## ordered In0.125Ga0.875N [Cm, #8]
r2SCAN+rVV10 results
mean atomic volume: 12 Å³ per atom

## LaCoGa [C2/m, #12]
r2SCAN results
mean atomic volume: 20 Å³ per atom

## Ba3Ge4Se [I4/mcm]
r2SCAN+rVV10 results
mean atomic volume: 31 Å³ per atom

## ScMn6Sn7 [R3m, #160]
r2SCAN results
mean atomic volume: 20 Å³ per atom

## calcium zinc oxysulfide [P6_3mc, #186]
r2SCAN results
mean atomic volume: 17 Å³ per atom

## TiNbCN [P4/mmm]
r2SCAN results
mean atomic volume: 10 Å³ per atom

## zinc molybdate [Cmcm, #63]
r2SCAN results
mean atomic volume: 13 Å³ per atom
experiment: ZnMoO4 (P-1): volume 14.27 Å³/atom (diffraction)

## LiMnPO4 [I212121]
r2SCAN+U results
mean atomic volume: 11 Å³ per atom
experiment: LiMnPO4 (Pnma): volume 10.81 Å³/atom (diffraction)